| Formula | Space group | System | Method | Computed lowest direct band-gap energy E_dir [eV] | observed |
|---|---|---|---|---|---|
| Li2CdZnP2 | R3m, No. 160 | -4.5% uniaxial strain parallel to [1-100] | DFT-r2SCAN | 1.248 | - |
| rock salt BaSe | Fm-3m, No. 225 | +2.4% biaxial (001) strain at constant perpendicular cell length | GW (G0W0@PBE) | 3.534 | unstrained BaSe (NaCl type, Fm-3m): smallest direct gap = 3.66 eV (single crystal, 2 K, direct gap at X point) |
| PbTi2SiO8 | P3m1, No. 156 | P = 4 GPa | DFT-PBEsol | 2.030 | - |
| Li12TeMoN8 | P-4m2, No. 115 | - | HSE06@PBE | 3.930 | - |
| 4H-SiC | P63mc, No. 186 | -1% (0001) biaxial strain | HSE06@PBE | 4.389 | unstrained SiC (3C, F-43m): smallest direct gap = 6.0 eV (298 K) |
| CdBrI | - | two-dimensional crystal, both in-plane lattice constants changed by -0.8% | PBE0@PBE | 4.307 | - |
| CaSnO3 | R3m, No. 160 | - | DFT-PBE | 2.667 | - |
| 1T-HfSe2 | P-3m1 | - | HSE06@PBE | 2.276 | smallest direct gap = 2.02 eV (1T, reflectivity) |
| zinc blende SiGe | - | - | DFT-HSE06 | 2.191 | - |
| SiGe5 | I-4m2, No. 119 | P = 4.5 GPa | HSE06@PBE | 0.919 | - |
| TiO2 | P42/nmc | on the lattice of ZrO2 | DFT-PBE | 2.095 | unstrained TiO2 (anatase, I41/amd): smallest direct gap = 3.5 eV |
| Sr2BiNbO6 | Amm2, No. 38 | - | WC | 3.401 | - |
| GeSi2O6 | C222, No. 21 | +1% uniaxial strain parallel to [001] | HSE06@PBE | 6.562 | - |
| NaBiO2 | C2/c, No. 15 | +1.5% [001] uniaxial strain, lateral dimensions fixed | HSE06@PBE | 1.957 | - |
| InAl3O6 | R3, No. 146 | +0.8% (0001) biaxial strain | HSE06@PBE | 5.397 | - |
| ScY2AlO6 | R3, No. 146 | in the ScIn2AlO6 lattice | B3LYP | 6.906 | - |
| bridgmanite (MgSiO3) | Pnma | at 2.5 GPa | HSE06@PBE | 8.217 | MgSiO3 (enstatite, Pbca) at ambient pressure: band gap = 8.8 eV (300 K, normal-incidence specular reflectance) |
| wurtzite AlN | P63mc, No. 186 | - | GW (G0W0@PBE) | 5.645 | band gap = 6.2 eV (wurtzite, 298 K) |
| Ba8P4OH2 | I4/mmm, No. 139 | - | DFT-HSE06 | 1.238 | - |
| tetragonal BaTiO3 | - | +1.5% (001) biaxial strain | GW (G0W0@PBEsol) | 3.524 | unstrained BaTiO3 (tetragonal, P4mm): smallest direct gap = 3.05 eV (single crystal, 298 K, from k^2 extrapolation, optical absorption edge) |
| Mo3WS8 | Imm2 | +1% uniaxial strain along [100] | PBE+D3(BJ) | 1.524 | - |
| ScGa3O6 | Cm, No. 8 | - | HSEsol | 4.202 | - |
| YCl3 | P63/m, No. 176 | P = 3 GPa | HSE06@PBE | 5.610 | - |
| Cd3Zn3STe5 | P3m1, No. 156 | - | PBEsol+D3(BJ) | 0.581 | - |